DFT (PBE) run on PbRhEr in P-62m, #189 finished: volume = 21.8 Å³/atom
r2SCAN meta-GGA run on VAg2LiS4 in P-42m, #111 finished: volume = 22.0 Å³/atom
r2SCAN meta-GGA run on InCs3H6 in C2/m, #12 finished: volume = 22.1 Å³/atom
r2SCAN meta-GGA run on Cr5Fe3Co4S16 in P2, #3 finished: volume = 17.3 Å³/atom
HSEsol run on GaRbBr4 in Pnma, #62 finished: volume = 36.0 Å³/atom
r2SCAN+rVV10 run on Sr3P2S8 in Cm, #8 finished: volume = 23.6 Å³/atom
HSE06+D3 run on Sc2Ba3O5Br2 in I4/mmm, #139 finished: volume = 18.3 Å³/atom
r2SCAN meta-GGA run on NiCs2H4 in I4/mmm, #139 finished: volume = 23.1 Å³/atom
r2SCAN meta-GGA run on Cu2YGeSi in I4mm, #107 finished: volume = 16.1 Å³/atom
DFT (PBE) run on EuGd2O4 in Cmcm finished: volume = 15.4 Å³/atom
r2SCAN+rVV10 run on PdK2I6 in I4/mmm, #139 finished: volume = 37.2 Å³/atom
DFT (PBE) run on ScEu2O3Cl in P4/nmm, #129 finished: volume = 16.8 Å³/atom
r2SCAN+U run on NiS2O7 in C2, #5 finished: volume = 11.8 Å³/atom
DFT (PBE) run on RuLa3 in Pnma, #62 finished: volume = 30.9 Å³/atom
r2SCAN meta-GGA run on ZnNa2H4 in Cmcm, #63 finished: volume = 12.6 Å³/atom
r2SCAN+U run on Cr2SbO6 in C2/m finished: volume = 10.3 Å³/atom
DFT (PBEsol) run on OsO2 in C2/m finished: volume = 10.4 Å³/atom [lab value: OsO2 (P42/mnm): volume 10.75 Å³/atom (diffraction)]
r2SCAN+rVV10 run on ThSb2 in P4/nmm, #129 finished: volume = 29.5 Å³/atom [lab value: volume 28.97 Å³/atom (diffraction)]
DFT (PBE) run on Al2Ba4O7 in R-3m, #166 finished: volume = 21.1 Å³/atom
r2SCAN meta-GGA run on cubic Laves phase Cu2Mg finished: volume = 14.0 Å³/atom [lab value: volume 14.42 Å³/atom (diffraction)]
HSE06 hybrid DFT run on Na2CdO2 in Cc finished: volume = 14.9 Å³/atom
r2SCAN+U run on CsMnF5 in Immm finished: volume = 16.4 Å³/atom
r2SCAN meta-GGA run on RhRuTcO6 in P42nm finished: volume = 10.6 Å³/atom
r2SCAN meta-GGA run on CuSrSF in Cmcm, #63 finished: volume = 20.1 Å³/atom [lab value: CuSrSF (P4/nmm): volume 16.94 Å³/atom (diffraction)]